At the AM05 level, Cs4RbAuO2S in P4/mmm (remark: without LO-TO splitting) shows a highest optical phonon frequency at Γ of 581 cm-1. At the r²SCAN+D3(BJ) level, C14H12Cl6Si2 in P-1 (remark: doubtful: the cell isn't fully relaxed) shows a cell volume per atom of 13.1 Å³ per atom. As measured, it has a volume of 13.78 Å³/atom (293 K, diffraction). According to r2SCAN, Zr8C4O in P-4m2 (+1.5% biaxial strain in the (001) plane) has a lattice strain perpendicular to the (001) planes of -0.978 %. According to BEEF-vdW, intermetallic FeNi4Zn3 in P4/mmm (+1% biaxial strain in the (001) plane) has a D(E) averaged from about 0.2 eV below to about 0.2 eV above E_F of 0.568 states/eV per atom, a spin polarization ratio near the Fermi energy of -42.60 %, a largest atomic spin magnetic moment of 2.811 Bohr magnetons, a strain energy E_s of 0.590 meV atom⁻¹ and an avg. in-plane stress (+ = tension) of 0.947 GPa. According to LDA, silicon dioxide in P6222 (+0.8% uniaxial strain along [0001]) (remark: doubtful) has a reciprocal of the direction-averaged inverse hole effective mass of 2.564 m_0. According to PBEsol, WMo4Si3 (tungsten molybdenum silicide) in I4/mcm (remark: doubtful: two programs disagree under PBEsol) has an optical extinction coefficient at a wavelength of 589 nm of 2.672. At the r2SCAN level, intermetallic YSc3Pd8Cu4 in Immm (-0.75% uniaxial strain along [001]) shows a cell volume per atom of 15.6 Å³ per atom. According to HSE06, LaYO2Te in I4mm (-2.4% biaxial strain in the (001) plane, other dimensions held) has a calculated lowest direct bandgap of 3.047 eV, a reciprocal of the direction-averaged inverse hole effective mass of 0.428 m_0, a strain energy E_s of 16.99 meV atom⁻¹ and an avg. in-plane stress (+ = tension) of -5.787 GPa. According to r2SCAN, MgZn2HgSe4 (magnesium zinc mercury selenide) in Aem2 has a reciprocal of the direction-averaged inverse hole effective mass of 0.285 m_0 and a total-energy difference E − E(ordered I-4) of 0.441 meV atom⁻¹. According to LDA, CuPt-ordered GaP0.5As0.5 in R3m (at 0.5 GPa) has a calculated lowest direct bandgap of 0.958 eV. Experimentally, GaP0.5As0.5 (alloy, F-43m) has a smallest direct gap of 2.04 eV (polycrystal, 1e+17 carriers per cm³, 300 K, electroreflectance). At the r²SCAN+D3(BJ) level, C18H10Cl2N2 in P21/c (remark: doubtful) shows a CBM effective mass of 3.67 m_0. At the r2SCAN level, intermetallic W2CoAl3 in R-3m (+3% biaxial strain in the (0001) plane, other dimensions held) shows a D(E) averaged from about 0.2 eV below to about 0.2 eV above E_F of 0.297 states/eV per atom, a strain energy E_s of 34.42 meV atom⁻¹ and an avg. in-plane stress (+ = tension) of 12.82 GPa. At the HSE06 level, CsGeBiI6 in P312 shows a CBM effective mass of 0.61 m_0. According to r2SCAN, Rb2K2CdP2 (rubidium potassium cadmium phosphide) in R-3m has a CBM effective mass of 0.28 m_0. At the PBEsol level, intermetallic BaNa4Y4 in I4/mmm (remark: doubtful) shows a cell volume per atom of 34.3 Å³ per atom. According to PET-OMat-S (machine-learned potential), intermetallic Y4Sc3 in I4/mmm has a cell volume per atom of 29.0 Å³ per atom. According to PET-OMAD-S (machine-learned potential), MoCu in Pmma has a cell volume per atom of 13.4 Å³ per atom. According to optB88-vdW, hexagonal vanadium disilicide (-0.5% biaxial strain in the (11-20) plane) has a D(E) averaged from about 0.2 eV below to about 0.2 eV above E_F of 0.563 states/eV per atom. According to r²SCAN+D3(BJ), copper(II) metaarsenite in P42/mbc has a total magnetic moment per atom of 0.14 μ_B/atom. In experiments on it, the saturation moment per atom is 0.15 μB (tetragonal trippkeite (schafarzikite type), 1.85 K, SQUID magnetization). At the GAM level, Hg4ZnSe4Te in Imm2 (+2% biaxial strain in the (001) plane) shows a strain energy E_s of 2.677 meV atom⁻¹ and an avg. in-plane stress (+ = tension) of 0.712 GPa. According to MACE-MPA-0 (machine-learned potential), intermetallic Mg2DyIn3 in Cmmm has a cell volume per atom of 24.1 Å³ per atom. According to r2SCAN, Ag5PdAl in P1 (at 4 GPa) has a calculated energy gap of 0.00 eV. At the TASK level, intermetallic PdPt6Au2In3 in P3m1 shows a D(E) averaged from about 0.4 eV below to about 0.4 eV above E_F of 0.355 states/eV per atom. At the GW (G0W0 from PBE) level, V3Pd2Pt in P4/mmm (+2.4% uniaxial strain along [110]) shows a D(E) averaged from about 0.2 eV below to about 0.2 eV above E_F of 0.851 states/eV per atom. According to PBEsol, intermetallic Fe3Cu4 in R3 has a total magnetic moment per atom of 1.00 μ_B/atom. At the PBEsol level, Na2PbI4 (sodium lead iodide) in Imma shows a cell volume per atom of 37.2 Å³ per atom. According to HSE06, BaMoPO6 in P-31c (on the lattice of BaMoAsO6) has a largest atomic spin magnetic moment of 0.864 Bohr magnetons. At the PET-MAD-S 1.6 (machine-learned potential) level, Mg2Pb5S5Se2 in Cm (-1% uniaxial strain along [010]) shows a cell volume per atom of 24.8 Å³ per atom. At the SevenNet-0 (machine-learned potential) level, Mg4RhPd2Ag in R-3m (+3% biaxial strain in the (11-20) plane) shows a cell volume per atom of 17.0 Å³ per atom. At the SevenNet-0 (machine-learned potential) level, CuMnO2 (copper manganese oxide) in P-1 (-1% uniaxial strain along [100]) shows a cell volume per atom of 12.1 Å³ per atom. In experiments on unstrained CuMnO2 (C2/m), the volume is 11.38 Å³/atom (diffraction). According to r2SCAN, Mg4ZrTiO8 in P-1 has a lattice parameter a of 5.699 Å, a lattice parameter b of 6.005 Å, a c-axis length of 6.011 Å, a density of 3.534 g cm⁻³ and a mean nearest-neighbour (NN) spacing of 1.962 Å. At the PBEsol level, Li2In2SiS6 in Cc shows a compression modulus of 28 GPa.